DFT results

Formula & Space group & System & measured & Theory & Remark & Computed bandgap [eV] \\
\hline
ordered Ba$_{1.5}$Sr$_{0.5}$BiInS$_5$ & Cm & - & - & PBEsol & - & 1.36 \\
InVTa & Imma & - & - & rVV10 & - & 0.00 \\
3R-niobium(IV) sulfide & - & +1.5% shear strain between [11-20] and [0001] & unstrained NbS2 (P63/mmc): band gap = 0 eV (a metal, no gap) & HSE12s & - & 0.00 \\
Cs2KTlF4 & Cm & - & - & DD-r2SCANH & - & 7.21 \\
Tl$_3$Ca$_3$SeS$_2$Cl$_3$ & Cm & - & - & HSE06 & - & 3.24 \\
Pt3Cu & Cmmm & - & - & HSE06 & - & 0.00 \\
ScAlN2 & P3m1 & at 10 GPa & - & LDA & - & 1.53 \\
CuBi2MnO6 & C2/m & - & - & BEEF-vdW & not the ground state; doubtful: the gap is so narrow that the bands may be crossed or inverted & 0.06 \\
NiZnTa & P6$_3$/mmc & - & - & HISS & - & 0.00 \\
chalcopyrite-type zinc germanium diphosphide & - & -1.5% biaxial strain in the (001) plane & unstrained ZnGeP2 (I-42d): band gap = 2.2 eV & DD-RSH-CAM & - & 1.81 \\
zirconium(IV) telluride & R$\bar{3}$m & +2.4% uniaxial strain along [11-20] & - & HSE06+D3(BJ) & - & 0.00 \\
Sn$_2$CuAg & P4/mmm & - & - & HSEsol & - & 0.00 \\
ordered AlAs$_{0.5}$Sb$_{0.5}$ & Pmn2$_1$ & at 3 GPa & - & PBEsol & - & 0.64 \\
Rh$_2$MoSi & P4/mmm & - & - & HSE06 & - & 0.00 \\
Lu2AlGaN4 & C2/m & on the lattice of Sc2AlGaN4 & - & r2SCAN & - & 1.10 \\
Ga$_3$Co$_2$Ti$_3$ & P$\bar{6}$2m & - & - & HSEsol & - & 0.00 \\